First-principles data

Co₂Fe₃Ni₇ (C2) / DFT-PBEsol / magnetic moment: 1.29 μB/atom
Cs2KNiF6 (Fm-3m) / WC / magnetic moment: 0.10 μB/atom
L10 FeNi (P4/mmm) / DFT (LDA) / magnetic moment: 1.58 μB/atom [experimental value: Fe0.5Ni0.5 (alloy, Fm-3m): saturation moment per atom 1.65 μB (magnetisation)]
DyGeTi, (001) surface slab, approx. thickness 8 Å, Er instead of the outermost Dy / DFT (r2SCAN) / magnetic moment: 1.14 μB/atom
AlBaCaO₆Ru (F-43m) / DFT (LDA) (remark: not the ground state) / magnetic moment: 0.15 μB/atom
CoNi₂Pt (I-4m2) / DFT (r2SCAN) / magnetic moment: 0.98 μB/atom
CoCuPt (P4mm) / WC / magnetic moment: 0.63 μB/atom
Co4Pd (P-3m1) / DFT (r2SCAN) / magnetic moment: 1.53 μB/atom
O₇Sc₂V₂(010) (C2/m), slab thickness = 8.9 Å / DFT-PBEsol / magnetic moment: 0.18 μB/atom
CaCo₂Sn₂(100) (I4/mmm), slab thickness = 4.2 Å / vdW-DF-cx+SOC / magnetic moment: 0.38 μB/atom
F₆OsRb₂ (Fm-3m) / DFT (LDA) / magnetic moment: 0.22 μB/atom
EuGeLi₂S₄(100) (I-42m), slab thickness = 9.7 Å / HISS / magnetic moment: 0.88 μB/atom
O₇PV₃(11-20) (R3m), slab thickness = 4.0 Å / DFT-PBEsol / magnetic moment: 0.55 μB/atom
MnRuSe₂ (P-4m2), two-dimensional structure, 1-layer / HSE06+D3(BJ) (remark: doubtful) / magnetic moment: 0.37 μB/atom
Co₂Ni₆Pt (C2/m) / BEEF-vdW / magnetic moment: 0.85 μB/atom
InPt₂Pu₂ (P4/mbm) / OFR2 (remark: not the ground state) / magnetic moment: 2.02 μB/atom
MnAlSi (I4mm), (110) surface, 10.6 Å film / DFT-PBEsol / magnetic moment: 0.26 μB/atom
CrPt₅ (P4/mmm) / DFT (r2SCAN) / magnetic moment: 0.39 μB/atom
Fe3Co3Ni (I4mm), (110) surface, 5.2 Å film / r2SCAN+rVV10 / magnetic moment: 2.20 μB/atom
NaMn3O6 (C2/m) / hybrid DFT (HSE06) / magnetic moment: 0.80 μB/atom
cobalt pyrovanadate (Co₂V₂O₇) (C2/m), (010) facet, slab thickness = 8.5 Å / hybrid DFT (HSE06) / magnetic moment: 0.55 μB/atom
HfMn₆Sn₆ (P6/mmm) / v2-sregTM / magnetic moment: 0.99 μB/atom
I₆Rb₂Ru (Fm-3m) / PBEsol+SOC / magnetic moment: 0.20 μB/atom
CoMnNi₆Pt (Cm) / BEEF-vdW / magnetic moment: 1.01 μB/atom